First-principles data

KCoPO4·H2O (space group Pc) | r2SCAN+U | magnetic moment: 0.00 Bohr magnetons per atom
C3H3N3 (space group R-3c) | r2SCAN+rVV10 | formation energy from the elements: 0.08 eV per atom
cobalt monosulfide (space group P63mc) | r2SCAN linear response | Curie-Weiss temperature from linear response: -711 K [observed: CoS (P63/mmc): Curie-Weiss temperature -632 K]
BaAg2Se2 (space group P-3m1) | r²SCAN | volume per atom: 26.7 Å³ per atom
ferric oxyhydroxide (space group P213) | r²SCAN | mass density: 4.70 g/cm3 | energy relative to the most stable decomposition products: 113 meV per atom | cohesive energy Ec: 4.50 eV per atom [observed: FeO(OH) (goethite, Pnma): density 4.26 g/cm³ (X-ray density)]
CaRhGe (space group P4/nmm) | r²SCAN | magnetic moment: 0.00 Bohr magnetons per atom
RhNbO4 (space group P-1) | HSE06 | calculated lowest direct bandgap: 1.75 eV
cubic antiperovskite MgNi3C | PBEsol | formation energy from the elements: -0.17 eV per atom
Ag2Zn3ZrF12 (space group P4/mmm) | r²SCAN | volume per atom: 14.7 Å³ per atom
KCaCo2N2 (space group P-4m2) | r²SCAN | magnetic moment: 0.00 Bohr magnetons per atom
Nb2V2C3 (space group R-3m) | r²SCAN | calculated energy band gap: 0.00 eV
B2 PdZn | r²SCAN | volume per atom: 13.9 Å³ per atom [observed: PdZn (P4/mmm): volume 14.06 Å³/atom (diffraction)]
LiMnCl3 (space group P6322) | r2SCAN+U | maximum altermagnetic spin splitting: 0.30 eV | avg. altermagnetic splitting ΔE_avg: 0.046 eV | energy by which the lowest altermagnetic ordering is favored over its best non-AM competitor: 10.5 meV per magnetic atom
MnPS3 (space group C2/m) | r2SCAN+rVV10 | maximum magnetic moment on an individual atom: 4.33 μ_B | volume magnetization μ0M: 0.00 T | energy by which FM order is favored over the best competing order: -59 meV per magnetic atom [observed: ordered moment 4.43 μB (for Mn, by neutron diffraction)]
CeTcB2 (space group Pnma) | r²SCAN | formation energy from the elements: -0.54 eV per atom
cubic bismuth fluoride, compare: structure | PBE against the same structure | E_PBE − E_PBE(lower structure in the trial's report): 269 meV per atom
K2Cu3Mn3O12 (space group P2) | r2SCAN+U | volume per atom: 13.8 Å³ per atom
ordered Li2Zr0.5Ti0.5O3 (space group P2/c) | r²SCAN | volume per atom: 9.3 Å³ per atom
Li2SrEuF6 (space group Fm-3m) | r²SCAN | formation energy from the elements: -3.73 eV per atom
Li5Cu3S4 (space group Pm) | PBEsol, Reuss's bound at 300 K | PBEsol-calculated K_Reuss at 300 K: 60.8 GPa
copper bismuthate (space group P21/c) | r²SCAN | mass density: 8.72 g/cm3 | cohesive energy Ec: 3.89 eV per atom [observed: Bi2CuO4 (kusachiite, P4/ncc): density 8.64 g/cm³ (X-ray density)]
MnScTiO4 (space group Imma) | r2SCAN+U | volume per atom: 12.0 Å³ per atom
BaInGeH (space group P3m1) | r²SCAN | magnetic moment: 0.00 Bohr magnetons per atom
barium titanium selenide (space group Pnma) | r²SCAN | calculated lowest direct bandgap: 0.19 eV [observed: BaTiSe3 (P31c): band gap 0.2 eV (lowest absorption edge in polarised infrared transmission)]
SrTiGeO5 (space group C2/c) | PBE | magnetic moment: 0.00 Bohr magnetons per atom
caesium telluride (space group Pnma), nonmagnetic calculation | r²SCAN | volume per atom: 53.2 Å³ per atom
CsCr3O8 (space group P-3m1) | r2SCAN+U | formation energy from the elements: -1.96 eV per atom
Er3Ir11B4 (space group Cmmm) | PBE | elastic shear modulus: 103.6 GPa | E-modulus: 272 GPa
V2Cr2AlC3 MAX phase | r²SCAN | volume per atom: 10.2 Å³ per atom
TiFe6Si3 (space group R3m) | r²SCAN | mass density: 7.17 g/cm3 | cohesive energy Ec: 4.99 eV per atom | DOS at the Fermi level: 0.149 per eV per atom
Mn3HF5 (space group Pmn21) | a study of an altermagnet's splitting in HSE06 (with r2SCAN's k-mesh correction) | average altermagnetic spin splitting (HSE06): 0.026 eV
Hf2Co7 (space group Fmmm), double counting: fixed, kelvin: 600 | PBEsol+DMFT at 600 K with a fixed double counting | DMFT magnetic-ion character of the band-edge states (lesser of the two edge values, 0 if there is no gap or a broad band defines it): 0.0 %